compound	space group	case	theory	volume [Å³/atom]	experimental value
L12 Fe$_{3}$Pt	Pm$\bar{3}$m	under 9 GPa	RPBE	12.9	Fe3Pt (Pm-3m) at ambient pressure: volume = 14.49 Å³/atom (diffraction)
InAlSn$_{2}$O$_{6}$	R3	+0.5% (0001) biaxial strain	PET-OMat-S+D3(BJ) (machine-learned potential)	12.6	-
Lu$_{2}$CoGa$_{8}$	P4/mmm	-	PW91	17.6	-
Sr$_{2}$CuCl$_{4}$I$_{2}$	I4/mmm	under 3 GPa	rVV10	29.2	-
K$_{3}$CuCr$_{2}$O$_{8}$	P$\bar{3}$m1	-	PET-OMat-S+D3(BJ) (machine-learned potential)	14.6	-
Ta2CN	P3m1	-	r2SCAN meta-GGA	13.5	-
Al3V3N8	P-6	+1.6% uniaxial strain along [1-100]	MACE-MPA-0 (machine-learned potential)	12.9	-
ZnCd3Te4	P-43m	-1.2% uniaxial strain along [110]	bond-order (force field)	32.1	-